How well do first-principles methods describe RbMo3Se3 (P63/m)?

Lattice constant c. In the lab it is 4.483 Å, 4.49 Å and 4.487 Å (hexagonal quasi-1D chain structure, X-ray diffraction). Calculations give 4.495 Å with DFT-r2SCAN.

Lattice constant a. In the lab it is 9.243 Å and 9.27 Å. Calculations give 9.424 Å with DFT-r2SCAN.